cubic SnO2 (Pa-3, cubic) by MACE-MPA-0 (machine-learned potential) -> volume 11.4 Å^3/atom; vs experimental value: SnO2 (P42/mnm): volume 11.92 Å³/atom (diffraction)
ordered In0.5Ga0.5Se, zinc dopant on an indium site in a sheet, 1 out of 9 by r²SCAN (remark: doubtful) -> E_vac − E_CBM 5.95 eV
HfTiO4 (P2/c), (001) surface, 10.2 Å film by GGA-PBEsol -> computed smallest direct gap 2.023 eV
Bi2 Ge1 Sb2 Sn1 Te8, isolated sheet by SCAN -> computed Eg 0.33 eV